First-principles data

According to revPBE, the (0001) hcp elemental rhodium surface in P63/mmc (film thickness 11.0 Å) has a N(E) within ~0.2 eV of E_F of 1.887 states/eV per atom.
At the PBEsol level, a Sn atom occupying a Ge lattice site (SnGe) in Zr5Ge3 in P63/mcm (Sn doping level: 8.33%) shows a N(E) within ~0.4 eV of E_F of 0.541 states/eV per atom.
According to r²SCAN+D3(BJ)-ATM, the (100) t-hafnium(IV) oxide surface (film thickness 19.7 Å) has an E_vac − E_VBM of 5.87 eV.
According to PBEsol, the (001) TiV3O8 surface in Immm (film thickness 9.8 Å) has an electron work function of 5.41 eV.
At the PBE level, the (010) TaNbSe3 surface in P21/m (film thickness 5.2 Å) shows an average nearest-neighbor distance ⟨d_NN⟩ of 2.535 Å, an extent of the slab's atomic coordinates along the surface normal of 4.423 Å and a shortest interatomic contact of 2.478 Å.
According to r2SCAN, a neutral vacancy on the O sublattice (VO) (site 1 of 3) in low-temperature lithium orthoarsenate (relative to the pure elements, supercell of 32 atoms) has a ΔE_f of 3.47 eV.
According to r2SCAN, Mg substituting for Ti in TiCrB4 in P6/mmm (1 in 4) has a substitutional energy of 3.10 eV.
At the PBEsol level, the (001) NbAl12 surface in Im-3 (film thickness 3.8 Å) shows a N(E) within ~0.2 eV of E_F of 0.715 states/eV per atom.
According to PBEsol, the (11-20) surface of TlInS2-II in R-3m (5.8 Å film) has a calculated VBM–CBM gap of 0.84 eV. As measured, bulk TlInS2 (C2/c) has a band gap of 2.2 eV (indirect).
At the PBEsol level, ZrPtS4 in Imma shows a harmonic mean of the directional hole effective masses of 0.706 m0.
At the PBEsol level, the (11-20) NiCu surface in P-6m2 (film thickness 6.2 Å) shows a magnetic moment per atom of 0.18 μB/atom.
According to r2SCAN, the (11-20) cadmium metagermanate surface in R-3c (film thickness 7.9 Å) has an average nearest-neighbor distance ⟨d_NN⟩ of 1.928 Å, an extent of the slab's atomic coordinates along the surface normal of 7.195 Å and a shortest interatomic contact of 1.795 Å.
According to Stillinger-Weber (force field), the (100) CdZn2S2Se surface in Imm2 (film thickness 8.0 Å) has a surface energy σ of 0.99 J m-2.
At the PBEsol level, LaPd2Sb2 in P4/nmm shows a N(E) within ~0.4 eV of E_F of 0.401 states/eV per atom.
According to r2SCAN, the (11-20) molybdenum monophosphide surface in P-6m2 (film thickness 4.8 Å) has a calculated VBM–CBM gap of 0.00 eV. Experimentally, bulk MoP (P-6m2) has a band gap of 0 eV (a metal, no gap).
At the PBE level, a S atom occupying a Se lattice site (SSe) in cubic copper diselenide (S doping level: 6.25%) shows a N(E) within ~0.4 eV of E_F of 0.574 states/eV per atom.
At the PBEsol level, NaCrF4 in P2/m shows a maximum zone-centre phonon frequency ω_max of the modelled cell of 580.1 cm⁻¹ and a maximum atom-resolved spin moment of 2.307 μB.
According to PBEsol, Al substituting for Zn (site 3 of 4) in MgZn7O8 in Amm2 (1 in 14) has a substitutional energy of -2.85 eV.
According to r2SCAN, LaCu2Ge2 in I4/mmm has a N(E) within ~0.4 eV of E_F of 0.252 states/eV per atom.
According to PBEsol, CuSnO2 in P4/nmm has a N(E) within ~0.2 eV of E_F of 0.326 states/eV per atom.
At the PBEsol level, RhCoPtAl3 in Immm shows a mean atomic volume of 13.0 Å³/atom.
According to LDA, a two-dimensional crystal of HfPtSe2Te2 in Pm (layer count 1) (remark: doubtful) has an electron work function of 5.24 eV.
According to MACE-MPA-0 (machine-learned potential), BSbO4 in I41/amd has a mean atomic volume of 9.3 Å³/atom.
According to PBEsol, the (001) surface of Ti in Fm-3m (12.2 Å film) has an average nearest-neighbor distance ⟨d_NN⟩ of 2.792 Å, an extent of the slab's atomic coordinates along the surface normal of 9.915 Å and a shortest interatomic contact of 2.754 Å.
At the LDA level, neutral interstitial F (F(i)) in HfTiSi2O8 in Cmmm (relative to the pure elements, supercell of 24 atoms) (remark: doubtful: it includes the strain energy of another functional's geometry) shows a ΔE_f of 0.49 eV.
At the PBEsol level, a Ge atom occupying a P lattice site (GeP) (next to 1 Al and 3 In) in CuPt-type InAlP2 (-2.4% (0001) biaxial strain ({111} of the parent cubic lattice), 25% Ge-doped) (remark: doubtful) shows a total spin moment m_s of the cell of 0.306 μB and a maximum atom-resolved spin moment of 0.115 μB.
According to LDA, the (101) L10 NiFe surface in P4/mmm (film thickness 6.2 Å) has a N(E) within ~0.2 eV of E_F of 0.955 states/eV per atom, a spin polarization near E_F of -65.37 % and a maximum atom-resolved spin moment of 2.746 μB.
According to EAM (force field), the (010) B33 ZrNi surface in Cmcm (film thickness 9.9 Å) has a surface energy σ of 2.03 J m-2.
According to PBE, the (11-20) silver bismuth sulphide surface in R-3m (film thickness 8.1 Å) has a surface energy σ of 0.27 J m-2.
At the PBEsol level, the (010) ScCu3In2O6 surface in C2/m (film thickness 14.8 Å) shows an E_vac − E_VBM of 4.39 eV.
According to PET-MAD-S 1.6 (machine-learned potential), TaV2C3 in Immm has a speed of sound (shear waves, polycrystal) of 3.799 km s⁻¹ and an elastic-constant Debye temperature T_D of 589.5 K.
According to vdW-DF2, CuCrBr4 in P2/m has a N(E) within ~0.2 eV of E_F of 0.608 states/eV per atom, a spin polarization near E_F of 89.72 % and a maximum atom-resolved spin moment of 3.348 μB.